Task: estimate the HSE result for BaO$_2$ (C2/m, #12).
Answer: calculated band gap 3.85 eV

Q: What does MS0 give for SrNi2Si2 (I4/mmm) (-3.6% biaxial strain in the (001) plane, other dimensions held)?
A: The calculated band gap is 0.00 eV.

Q: What does HSE give for B8 BaO ((11-20) in-plane biaxial strain of -3%, no out-of-plane cell relaxation)?
A: The calculated band gap is 3.77 eV.
When unstrained BaO (rocksalt, Fm-3m) is measured, the band gap is 4.0 eV.

Task: estimate the r²SCAN result for rhombohedral perovskite KNbO$_3$ ((0001) in-plane biaxial strain of +2%, no out-of-plane cell relaxation).
Answer: calculated band gap 2.96 eV

Task: estimate the SCAN result for RbTaF$_6$ (Fm-3m, #225) (+3% [111] uniaxial strain).
Answer: calculated band gap 7.20 eV

Q: What does GGA-PBEsol give for MgGeSb$_2$ (I-42d, #122)?
A: The calculated band gap is 0.30 eV.

Task: estimate the r2SCAN+rVV10 result for Pb$_2$SnSeTe$_2$ (C2, #5).
Answer: calculated band gap 0.31 eV

Q: What does AK13 give for Ba$_2$TiZrO$_6$ (Amm2, #38)?
A: The calculated band gap is 3.37 eV.
When Ba2TiZrO6 (alloy, Pm-3m) is measured, the band gap is 3.3 eV (diffuse reflectance).

Task: estimate the r²SCAN result for Ti$_3$Co$_2$Cu (P4/mmm, #123) ((001) biaxial strain, ε = +3%) (remark: doubtful).
Answer: calculated band gap 0.00 eV

Q: What does GGA-PBEsol give for SrCaCd$_2$ (Fm-3m, #225) (using the SrCaAg$_2$ cell parameters)?
A: The calculated band gap is 0.00 eV.

Q: What does r2SCAN+rVV10 give for C49 ZrSi$_2$?
A: The calculated band gap is 0.00 eV.
Experiment gives it a band gap of 0 eV (metallic, no gap).

Task: estimate the HSE result for BaCa$_4$Te$_5$ (C2/m, #12) ((001) biaxial strain, ε = -3%).
Answer: calculated band gap 1.88 eV

Q: What does BLYP give for Ta$_2$NbC$_3$ (P4/nmm, #129)?
A: The calculated band gap is 0.00 eV.

Q: What does DFT-LDA give for SrCaCl$_4$ (P4/nmm, #129) ((2+2) SL)?
A: The calculated band gap is 4.74 eV.

Q: What does OFR2 give for In2Ag2SnSb (P4mm)?
A: The calculated band gap is 0.00 eV.

Task: estimate the HSE result for Li2RaGeSe4 (I-42m) (-0.8% biaxial strain in the (001) plane).
Answer: calculated band gap 2.42 eV